Simulation summary

PtZrSe₃Te [Cm, no. 8] (at 0.5 GPa) was studied in HSE06+D3(BJ), where its computed E_gap equals 0.00 eV.

Within PET-OMat-S (machine-learned potential), Ge₃As₂Sb [C2/m, no. 12] (remark: doubtful: it includes the strain energy of another functional's geometry) is found to have an E_form of 0.03 eV/atom.

Within HSE06+D3, La2SnI2 [R-3m] is found to have a lattice parameter a of 4.629 Å, a c lattice constant of 32.95 Å, a ρ of 5.300 g/cc and an average nearest-neighbor distance of 3.253 Å.

carbon dioxide [P4₂/mnm, no. 136] (at 2 GPa) was studied in SevenNet-l3i5+D3(BJ) (machine-learned potential), where its mean atomic volume equals 12.5 Å^3/atom. Experiment gives CO2 (Pa-3) at ambient pressure a volume of 14.82 Å³/atom (150 K, diffraction).

Within GGA-PBEsol, TiTa₄C₅ [R-3m, no. 166] is found to have a mean atomic volume of 10.7 Å^3/atom.

Within HSEsol, MnAu₅Ag₄ [P2/m, no. 10] (remark: not the ground state) is found to have a magnetic moment per atom of 0.46 μB/atom.

SiSb₂Te₄ [R-3m, no. 166] (R-3m order with 20% unlike pairs) was studied in PET-OMAD-S (machine-learned potential) (remark: doubtful: it includes the strain energy of another functional's geometry), where its E_form equals -0.04 eV/atom.

Al₂Co₃Mn [P-3m1, no. 164] was studied in GGA-PBEsol, where its DOS within ~0.4 eV of EF equals 0.607 states/eV per atom, its DOS spin polarization near EF equals 56.03 % and its largest on-site spin moment equals 2.685 μB.

Within SevenNet-l3i5 (machine-learned potential), CrAsS2 [C2/m] (remark: doubtful: it relaxed to a cell whose proportions differ from the given one's by over 8%) is found to have a Voigt–Reuss–Hill shear modulus of 30.80 GPa, a modulus of elasticity (Hill average) of 85.00 GPa, a highest zone-center phonon frequency of the computed cell of 468.8 1/cm, a VRH Poisson's ratio of 0.380, a polycrystalline longitudinal sound velocity of 5.827 km/s and an isotropic aggregate VS of 2.566 km/s.

Within AM05, Al₂Ag₃Sr [P6/mmm, no. 191] (+3% uniaxial strain along [0001]) is found to have a DOS within ~0.2 eV of EF of 0.450 states/eV per atom and a uniaxial stress σ (positive in tension) of 3.060 GPa.

MnLiTl₂H₆ [P-3m1, no. 164] was studied in PBEsol+SOC, where its magnetic moment per atom equals 0.20 μB/atom.

Within PET-OMAD-S (machine-learned potential), tritantalum pentanitride [Cmcm, no. 63] is found to have a mean atomic volume of 12.7 Å^3/atom. In the lab, Ta3N5 (Cmcm) shows a volume of 12.73 Å³/atom (diffraction).

Within r²SCAN+D3(BJ), C₂₂H₂₄S₂ [P-1, no. 2] is found to have a mean atomic volume of 9.1 Å^3/atom. Experiment gives C22H24S2 (P-1) a volume of 9.79 Å³/atom (300 K, diffraction).

Within HSE06+D3, silicon(IV) selenide [Ibam, no. 72] (-1.5% uniaxial strain along [100]) is found to have a lattice parameter a of 5.796 Å, a b-axis lattice constant of 10.55 Å, a c lattice constant of 5.851 Å, a ρ of 3.452 g/cc, an average nearest-neighbor distance of 2.275 Å and a minimum first-shell distance around Si of 2.275 Å. When SiSe2 (Ibam) is measured, a = 6.003 Å (quoted from Pearson's Handbook, on the paper's own axes). When unstrained SiSe2 (Ibam) is measured, the density is 3.65 g/cm³.

Within GGA-PBEsol, Ni₂PtFe₃ [Cmmm, no. 65] (+3.6% shear strain between [001] and [100]) is found to have an average nearest-neighbor distance of 2.481 Å, a minimum first-shell distance around Fe of 2.456 Å and a distance from iron to the furthest atom in its first coordination sphere of 2.605 Å.

Within HSE06, cadmium indium oxide [R3m, no. 160] is found to have a mean atomic volume of 13.8 Å^3/atom. Measurements on CdIn2O4 (Fd-3m) find a volume of 13.75 Å³/atom (diffraction).

Within GGA-PBEsol, silver antimony disulfide [Pnma, no. 62] (+0.5% biaxial strain in the (010) plane) is found to have a mean atomic volume of 22.8 Å^3/atom. In experiments on unstrained AgSbS2 (C2/c), the volume is 23.17 Å³/atom (diffraction).

Fe₃Ge₂ [R-3m, no. 166] (spins parallel) was studied in LDA, where its mean atomic volume equals 12.5 Å^3/atom.

Within rev-vdW-DF2, AuYSi [P6₃/mmc, no. 194] is found to have a mean atomic volume of 20.5 Å^3/atom. Experimentally, AuYSi (P63mc) has a volume of 20.03 Å³/atom (diffraction).

Within LDA, InAgAuCu [Pmm2, no. 25] is found to have a DOS within ~0.2 eV of EF of 0.320 states/eV per atom.

CuInS [R-3m, no. 166] was studied in GGA-PBEsol (remark: doubtful: the average over energy may be far from the value at the Fermi level itself, and can even change the other way), where its DOS within ~0.4 eV of EF equals 0.262 states/eV per atom.

MgSc2N [P63/mmc] was studied in LAK, where its DOS within ~0.2 eV of EF equals 0.902 states/eV per atom.

Within r²SCAN, Ga₂SSe₂ [Immm, no. 71] is found to have a mean atomic volume of 20.8 Å^3/atom.

Within HSE06, Hf₂AgCuK₂O₆ [Amm2, no. 38] is found to have a computed direct band gap of 3.509 eV and a median energy of optical transitions of 9.126 eV.